First-principles data

According to DFT (r2SCAN), CaMg$_3$O$_{12}$ [C2, No. 5] has a calculated band gap of 3.25 eV. At the DFT (LDA) level, a (11$\bar{2}$0)-oriented film of PdAgSn$_2$ (approximately 10 Å thick) shows a work function φ of 4.73 eV. According to DD-RSH-CAM, Li4Si2Se3S3 [P1] has a calculated band gap of 4.00 eV. According to MACE-MPA-0 (machine-learned potential), the (110) surface plane of BaAg$_2$SiSe$_2$Te$_2$ [Fmm2, No. 42] (film thickness 7.3 Å) has a surface energy σ of 0.18 J m⁻². At the DFT (PBEsol) level, Cl substituting for Te in La6IrTe2 [P31m] (1 in 6) shows an electronic DOS in a window of about ±0.4 eV centered on the Fermi energy of 0.979 states/eV per atom. At the hybrid DFT (HSE06) level, Mn$_2$Ga$_3$ [P4/m, No. 83] shows a net spin moment of 1.44 μB/atom. At the MS-PBEl level, Nb$_4$V$_3$MoCr$_{16}$ [P$\bar{4}$3m, No. 215] (remark: doubtful: it includes the strain energy of another functional's geometry) shows a mixing enthalpy with respect to F$\bar{4}$3m NbVCr$_4$ and F$\bar{4}$3m NbMoCr$_4$ of 0.082 meV per atom. At the HISS level, barium manganese fluoride [Cmc2$_1$, No. 36] (remark: not the ground state) shows a calculated widest band gap in the vicinity of the Fermi level of 5.348 eV, a calculated energy gap between occupied and unoccupied states of 5.348 eV and a highest spin magnetic moment among all atomic sites of 4.444 μ_B. Measurements on it find an ordered moment of 4.8 μB (for Mn, neutron diffraction). At the DFT (PBEsol) level, the (110) surface plane of TiNb$_2$Mo$_3$ [Amm2, No. 38] (film thickness 7.8 Å) shows a calculated band gap of 0.00 eV. At the r2SCAN+SOC level, YCuSTe [P21/c] (remark: doubtful: it includes the strain energy of another functional's geometry) shows an E$_f$ of -1.36 eV atom⁻¹. At the DFT (PBEsol) level, the point defect $\mathrm{V_{Rb}}^{0}$ (10-fold site) in Rb$_2$P$_3$ [Fmmm, No. 69] (30-atom supercell) shows a calculated widest band gap in the vicinity of the Fermi level of 0.595 eV and a calculated energy gap between occupied and unoccupied states of 0.000 eV. At the HSEsol level, the (110) surface plane of Ca$_2$PtPd [Fm$\bar{3}$m, No. 225] (film thickness 9.7 Å) (remark: doubtful: it includes the strain energy of another functional's geometry) shows a surface energy σ of 0.87 J m⁻². According to PBEsol+D3, the (100) surface plane of ordered CdSe$_{0.2}$Te$_{0.8}$ [I$\bar{4}$m2, No. 119] (film thickness 4.5 Å) has an electron affinity χ of 3.52 eV. According to DFT (r2SCAN), the point defect $\mathrm{v_{W}}^{0}$ (site 2 of 3) in VW$_3$N$_4$ [Pmm2, No. 25] (32-atom supercell) has an average outward breathing displacement of the defect's nearest neighbours of 0.065 Å and a maximum displacement of a host atom from its unrelaxed position of 0.097 Å. According to hybrid DFT (HSE06), Mg$_2$Cd$_2$SeTe$_3$ [R3m, No. 160] has a calculated widest band gap in the vicinity of the Fermi level of 1.575 eV and a calculated energy gap between occupied and unoccupied states of 1.575 eV. At the MACE-MPA-0 (machine-learned potential) level, the point defect $\mathrm{In_{Ti}}$ in TiCoSi [P$\bar{6}$2m, No. 189] (1 out of 9) shows an energy of substitution of 2.68 eV. At the PET-MAD-S 1.6 (machine-learned potential) level, Ba2La4As3N2 [I4/mmm] shows a C$_{44}$ of 16.95 GPa, a ν$_H$ of 0.326, an aggregate compressional wave velocity V$_P$ of 4.059 km s⁻¹, a v$_t$ (polycrystal) of 2.061 km s⁻¹ and a Debye temperature (elastic) of 225.9 K. At the r2SCAN+D3(BJ) level, the (100) surface plane of ScAgSe$_2$ [P2$_1$2$_1$2$_1$, No. 19] (film thickness 4.0 Å) (remark: doubtful: it includes the strain energy of another functional's geometry) shows a surface energy σ of 0.45 J m⁻². At the DFT (PBEsol) level, ZrMo$_3$C$_2$N$_2$ [C2/m, No. 12] shows an electronic DOS in a window of about ±0.4 eV centered on the Fermi energy of 0.321 states/eV per atom. At the DFT (PBEsol) level, ordered MgTe$_{0.25}$S$_{0.75}$ [Amm2, No. 38] shows a total (electronic + ionic) dielectric constant of 7.3. At the DFT (r2SCAN) level, the (110) surface plane of Co$_2$Pd$_2$Ni [I4mm, No. 107] (film thickness 5.5 Å) shows a work function φ of 4.69 eV. At the PBEsol+DMFT level, Ni$_5$Cu$_4$ [I4/mmm, No. 139] shows a calculated band gap of 0.00 eV. According to DFT (r2SCAN), the point defect $\mathrm{Ca_{Ti}}$ in hexagonal titanium diboride (1 out of 8) has an energy of substitution of 4.18 eV. At the DFT (PBEsol) level, TaMo$_3$Ir$_8$Co$_4$ [Cm, No. 8] shows an electronic DOS in a window of about ±0.4 eV centered on the Fermi energy of 0.723 states/eV per atom and a mixing enthalpy with respect to Ama2 TaIr$_2$Co and Ama2 MoIr$_2$Co of -4.038 meV per atom.